Simulation summary

YAlO3 (R32, No. 155) | r2SCAN meta-GGA | lattice constant a 5.348 Å | lattice constant c 13.76 Å
PbSiGe2 (Pmn21) | DFT (PBE) | lattice constant a 4.195 Å | lattice constant b 8.515 Å | lattice constant c 6.040 Å | density 5.857 g/cm³ | mean distance to the nearest neighbour 2.507 Å | shortest distance between two atoms 2.427 Å
YInZn2Si2N6 (P1, No. 1) | r2SCAN meta-GGA | mean electron mass 0.28 electron masses
Co (Fm-3m, No. 225), neutral N interstitial (N_i), calculated in a cell of 27 atoms | DFT (PBEsol) | largest shift of a host atom 0.085 Å
antifluorite Na2Te, neutral Na antisite on the Te site (NaTe), calculated in a cell of 24 atoms | DFT (PBE) | calculated widest gap near the Fermi level 0.671 eV | calculated gap between filled and empty levels 0.000 eV
Mo2SSeTe2 (P3m1, No. 156) | vdW-DF-C09 | calculated gap between filled and empty levels 0.130 eV
SiO2 (R32, No. 155), Bi-on-Si substitution (BiSi), 1 in every 9 substituted | PBE+D3(BJ) | net spin moment of the cell 1 μB | largest spin moment on one atom 0.165 μB
TaW2S6, 2D form | DFT (PBE) (remark: doubtful: it includes the strain energy of another functional's geometry) | energy of mixing from WS2 and TaS2 as such sheets 11.60 meV/atom
Ta2O5 (Pmmn), (010) surface, 6.6 Å film | DFT (PBE) | surface energy 0.63 J/m²
CdZnIn4O8 (F-43m, No. 216), neutral Zn antisite on the In site (ZnIn), calculated in a cell of 28 atoms | DFT (PBE) | net spin moment of the cell 0.999 μB | largest spin moment on one atom 0.126 μB
Ga5BAs6 (P3m1, No. 156), Be-on-B substitution (BeB), 1 in every 4 substituted | DFT (PBEsol) | lattice constant a 3.935 Å | lattice constant c 19.32 Å | mean distance from the doped site to its nearest neighbour 2.196 Å | change in volume per atom 0.488 %
zinc-blende CdS | DFT (PBE) | energy of formation -0.63 eV per atom [measured: formation enthalpy = -147.6 kJ/mol (powder, 298 K, oxide melt drop solution calorimetry)]
anti-PbCl2-type Rb2S | DFT (PBEsol) | energy of formation -1.03 eV per atom [measured: Rb2S (Fm-3m): formation enthalpy = -361 kJ/mol (298 K)]
SrHfCd4Sb4 (P2/m) | DFT (PBEsol) | calculated band gap 0.00 eV
LaRu3Si2 (P6/mmm, No. 191) | DFT (PBEsol) | lattice constant a 5.634 Å | lattice constant c 3.565 Å [measured: a = 5.676, c = 3.558 Å (powder XRD at room temperature)]
WAl12 (Im-3, No. 204), In-on-Al substitution (InAl), 1 in every 24 substituted | r2SCAN meta-GGA | density of states within about 0.4 eV of the Fermi level 0.310 states/eV per atom